Computed values

GaInN$_{2}$ in P3m1, (10$\bar{1}$0) plane strained biaxially by +1.5% | r2SCAN | computed band gap: 0.36 eV [experiment: In0.5Ga0.5N (alloy, wurtzite, P63mc): band gap = 1.75 eV (film, 295 K, optical absorption)]
NiAs-type MnSe | HSE06 | computed band gap: 1.81 eV [experiment: MnSe (NaCl type, Fm-3m): band gap = 2.5 eV]
rock-salt CdTe in Fm$\bar{3}$m | HSE06 | computed band gap: 0.00 eV [experiment: CdTe (F-43m): band gap = 1.56 eV (0 K)]
Ge$_{3}$Si$_{2}$Sn in C222, (001) plane strained biaxially by +1% | HSE06@PBE | computed band gap: 0.77 eV
MgGeO2 in Cmc21 | rev-vdW-DF2 | computed band gap: 1.84 eV
Co$_{6}$TaW in P$\bar{6}$m2, [11$\bar{2}$0] axis strained by +2.4%, remaining dimensions unchanged | PBEsol | computed band gap: 0.00 eV
α-quartz SiO2 in P3221 | GW (G₀W₀@PBE) | computed band gap: 8.85 eV [experiment: band gap = 9.0 eV (quartz, approximate)]
AlGaInN$_{3}$ in P3m1, -1.2% uniaxial strain parallel to [0001] | WC | computed band gap: 0.89 eV